Computed values

tetragonal Al$_2$TeSe$_4$ [No. 87] by r²SCAN+rVV10 -> formation enthalpy -0.72 eV atom⁻¹
cubic K$_2$LiTlF$_6$ [No. 225] by r2SCAN -> mass density 4.61 g cm⁻³, energy above the lowest-energy combination of other phases 25 meV per atom, energy of cohesion 3.75 eV atom⁻¹
Li2BeF4 [Fddd] by r²SCAN+rVV10 -> min. optical phonon freq. -156 cm^-1, highest optical phonon frequency for q → 0 including the nonanalytic term 974 cm^-1
orthorhombic Na$_2$Ge$_2$Se$_5$ [No. 63] by r²SCAN+rVV10 -> volume per atom 27.2 Å^3/atom; vs experiment: volume = 27.66 Å³/atom (diffraction)
Zn2SeIBr [Imm2] by a fit to the RPA's screening (on r²SCAN's bands) -> inverse screening length μ 1.21 Å⁻¹
monoclinic PtCu$_4$Al$_2$ [No. 12] by r2SCAN -> total solar absorptance of a smooth, flat surface 29 %, quasi-static Q$_{LSPR}$ (−ε$_1$/ε$_2$) at 800 nm 1.42, reflectance (800 nm) 81 %, light transmittance τ$_v$ of a layer of thickness 10 nm under daylight illumination 43 %, reflectance difference between polarizations at 800 nm 10 points, ratio of the two largest principal plasma energies (smaller/larger) 0.80
rhombohedral Mg$_2$InSbO$_6$ [No. 146] by r2SCAN -> highest value of the Brillouin figure n⁷p²/(ρv) 31.3 10⁻⁹ m² s/kg, pressure dependence of the mean index of refraction d⟨n⟩/dP -2.75 10⁻³ per GPa, largest stress-optical coefficient 3.5 per TPa, maximum M$_2$ (longitudinal acoustic mode) 1.50 10⁻¹⁵ s³/kg
trigonal YAlN$_2$ [No. 156] by r²SCAN+rVV10 -> volume per atom 13.0 Å^3/atom
orthorhombic germanium(II) sulfide [No. 62] by r2SCAN -> static k value 15.1; vs experiment: static permittivity = 25.1 (along c)
tetragonal LuAgS$_2$ [No. 109] by r2SCAN (remark: without LO-TO splitting) -> ω$_{max}$(Γ) 296 cm^-1
triclinic NbP$_2$O$_7$ (niobium(IV) diphosphate) [No. 2] by r2SCAN -> mass density 2.80 g cm⁻³, energy above the lowest-energy combination of other phases 141 meV per atom, energy of cohesion 5.67 eV atom⁻¹
trigonal LaZnGeI [No. 164] by r²SCAN+D4 -> mass density 5.72 g cm⁻³, energy above the lowest-energy combination of other phases 21 meV per atom
KBiHf2O6 [R3] by r2SCAN -> magnetic moment per atom 0.00 μ_B/atom
triclinic HgZn$_2$(PO$_4$)$_2$ [No. 2] by r2SCAN -> volume per atom 15.1 Å^3/atom
BaCa2TiO5 [Immm] by r2SCAN -> calculated band gap 3.11 eV
orthorhombic AlO(CNO) [No. 59] by r²SCAN+D4 -> formation enthalpy -0.99 eV atom⁻¹